cubic Sr$_2$ZnMoO$_6$ was studied in r2SCAN (remark: has imaginary modes; without LO-TO splitting), where its highest optical phonon frequency at Γ equals 841 cm^-1.
Within r2SCAN+U, Fe2MoO4 (C2/m) (remark: without LO-TO splitting) is found to have a highest optical phonon frequency at Γ of 673 cm^-1.
Rb$_2$Ni(H$_2$P$_2$O$_7$)$_2$·2H$_2$O (P$\bar{1}$, No. 2) was studied in r2SCAN+U (remark: without LO-TO splitting), where its highest optical phonon frequency at Γ equals 3459 cm^-1.
LiNdTiO$_4$ (P4/nmm, No. 129) was studied in r2SCAN (remark: without LO-TO splitting), where its highest optical phonon frequency at Γ equals 854 cm^-1.
Within r2SCAN, Gd$_2$Hf$_2$O$_5$S$_2$ (I4/mmm, No. 139) (remark: without LO-TO splitting) is found to have a highest optical phonon frequency at Γ of 864 cm^-1.
Within r2SCAN, Ag2RuF6 (P42/mnm) (remark: has imaginary modes; without LO-TO splitting) is found to have a highest optical phonon frequency at Γ of 579 cm^-1.
CsNiCl3 (P63/mmc) was studied in r2SCAN+U+rVV10 (remark: without LO-TO splitting), where its highest optical phonon frequency at Γ equals 284 cm^-1. Experiment gives it a highest zone-centre phonon of 258.1 cm⁻¹ (powder, Raman at room temperature).
Within r2SCAN, skutterudite CoAs3 (Im-3) (remark: without LO-TO splitting) is found to have a highest optical phonon frequency at Γ of 319 cm^-1.
Within r2SCAN, La$_2$Ta$_2$O$_7$F$_2$ (C2/m, No. 12) (remark: without LO-TO splitting) is found to have a highest optical phonon frequency at Γ of 890 cm^-1.
Within r2SCAN, grandidierite (MgAl$_3$SiO$_6$(BO$_3$)) (remark: without LO-TO splitting) is found to have a highest optical phonon frequency at Γ of 1469 cm^-1.
NiCoFeF$_6$ (P4$_2$nm, No. 102) was studied in r2SCAN+U (remark: without LO-TO splitting), where its highest optical phonon frequency at Γ equals 519 cm^-1.
Mn$_5$VO$_8$ (C2/m, No. 12) was studied in r2SCAN+U (remark: has imaginary modes; without LO-TO splitting), where its highest optical phonon frequency at Γ equals 833 cm^-1.
Within r2SCAN+rVV10, AsPO$_4$ (Pnma, No. 62) (remark: without LO-TO splitting) is found to have a highest optical phonon frequency at Γ of 1261 cm^-1.
pyrochlore AgSbO$_3$ was studied in r2SCAN (remark: has imaginary modes; without LO-TO splitting), where its highest optical phonon frequency at Γ equals 824 cm^-1.
BaCe(CO$_3$)$_2$F (R$\bar{3}$m, No. 166) was studied in r2SCAN+U (remark: without LO-TO splitting), where its highest optical phonon frequency at Γ equals 1482 cm^-1.
Within r2SCAN+rVV10, Hg4Se3S (Pmn21) (remark: without LO-TO splitting) is found to have a highest optical phonon frequency at Γ of 251 cm^-1.
Within r2SCAN, NaCl-type TbN (remark: without LO-TO splitting) is found to have a highest optical phonon frequency at Γ of 130 cm^-1.
Within r2SCAN, Ba$_2$Zn$_2$ClF$_7$ (P2$_1$/m, No. 11) (remark: without LO-TO splitting) is found to have a highest optical phonon frequency at Γ of 498 cm^-1.
Within r2SCAN, Ag$_2$Al$_2$Se$_3$S (C2, No. 5) (remark: without LO-TO splitting) is found to have a highest optical phonon frequency at Γ of 420 cm^-1.
Within r2SCAN, GaTa$_2$F$_{11}$ (Ibam, No. 72) (remark: has imaginary modes; without LO-TO splitting) is found to have a highest optical phonon frequency at Γ of 701 cm^-1.
Within r2SCAN, Y$_5$Al$_3$C$_4$ (P4/mbm, No. 127) (remark: without LO-TO splitting) is found to have a highest optical phonon frequency at Γ of 579 cm^-1.
Bi$_2$ZrF$_{11}$ (Ibam, No. 72) was studied in r2SCAN (remark: has imaginary modes; without LO-TO splitting), where its highest optical phonon frequency at Γ equals 574 cm^-1.
CuMg$_2$V$_2$O$_8$ (P2$_1$/c, No. 14) was studied in r2SCAN (remark: without LO-TO splitting), where its highest optical phonon frequency at Γ equals 921 cm^-1.
Within r2SCAN+rVV10, AsSe$_2$ (C2/m, No. 12) (remark: has imaginary modes; without LO-TO splitting) is found to have a highest optical phonon frequency at Γ of 281 cm^-1.